DFT-LDA run on Rh2ZnGe [P4/mmm] finished: V/N = 13.1 Å³ per atom
r2SCAN+SOC run on tetragonal CuNb2Sb3 [P-4m2, tetragonal] finished: V/N = 19.8 Å³ per atom
PET-OMat-S (machine-learned potential) run on tetragonal LaRuSi3 [I4mm, tetragonal] finished: V/N = 18.3 Å³ per atom
GGA-PBEsol run on cubic Zr2MoCu [Fm-3m, cubic] finished: V/N = 17.4 Å³ per atom
HSE run on tetragonal IrIn6 [P4/mmm, tetragonal], +1.5% equibiaxial strain in (110) finished: V/N = 24.4 Å³ per atom
Stillinger-Weber (force field) run on trigonal Hg3SSe2 [P3m1, trigonal], uniaxially strained by -0.8% along [11-20] finished: V/N = 27.0 Å³ per atom
DFT-LDA run on orthorhombic iron monoboride (FeB) [Cmcm, orthorhombic] finished: V/N = 7.6 Å³ per atom [measured: FeB (Pnma): volume = 8.23 Å³/atom (300 K, diffraction)]
GGA-PBEsol run on rhombohedral Ru2Ag [R32, rhombohedral] finished: V/N = 14.3 Å³ per atom
GGA-PBEsol run on tetragonal Ti8Fe2ZnCd [I4/mmm, tetragonal] finished: V/N = 15.2 Å³ per atom
HSEsol run on tetragonal Nd2Ru2GeSi [P4mm, tetragonal], 4 GPa finished: V/N = 19.4 Å³ per atom
SevenNet-l3i5 (machine-learned potential) run on AlAsO4 [Cmcm] finished: V/N = 10.9 Å³ per atom [measured: AlAsO4 (P3121): volume = 13.68 Å³/atom (diffraction)]
r²SCAN run on orthorhombic Cd3SSe2 [Cmc21, orthorhombic] finished: V/N = 27.7 Å³ per atom
PET-OMAD-S (machine-learned potential) run on cubic PtNiAl2 [Fm-3m, cubic] finished: V/N = 13.1 Å³ per atom
HSE run on tetragonal Ni6Zn2N [P4/mmm, tetragonal] finished: V/N = 10.7 Å³ per atom
TM run on V8Ir [I4/mmm] finished: V/N = 13.3 Å³ per atom
PET-OMat-S (machine-learned potential) run on tetragonal cadmium gallium selenide (CdGa2Se4) [P-42m, tetragonal] finished: V/N = 27.0 Å³ per atom [measured: CdGa2Se4 (I-4): volume = 25.28 Å³/atom (diffraction)]
PET-OMat-S (machine-learned potential) run on hexagonal yttria [P-3m1, trigonal], 8 GPa finished: V/N = 13.0 Å³ per atom [measured: Y2O3 (Ia-3) at ambient pressure: volume = 14.90 Å³/atom (295 K, diffraction)]
r2SCAN-L run on tetragonal Sr2Ir2GaGe [P4mm, tetragonal] finished: V/N = 23.3 Å³ per atom
r2SCAN+rVV10 run on Pt2Ni4AlGe5 [I4/mmm] finished: V/N = 13.3 Å³ per atom
GGA-PBEsol run on cubic calcium hexafluorotitanate (CaTiF6) [Fm-3m, cubic] finished: V/N = 17.4 Å³ per atom [measured: CaTiF6 (R-3m): volume = 16.99 Å³/atom (diffraction)]
r²SCAN run on monoclinic Ti2NbC2 [C2/c, monoclinic] finished: V/N = 12.5 Å³ per atom
rigid-ion Morse (force field) run on Mg4ZnO5 [I4/mmm], +1.2% biaxial strain in the (001) plane finished: V/N = 9.6 Å³ per atom
DFT-LDA run on hexagonal InGaO3, uniaxially strained by -2.25% along [11-20] finished: V/N = 11.3 Å³ per atom [measured: unstrained InGaO3 (P63/mmc): volume = 11.42 Å³/atom (diffraction)]
r²SCAN run on cubic Pt6ZnSb [Fm-3m, cubic] finished: V/N = 15.6 Å³ per atom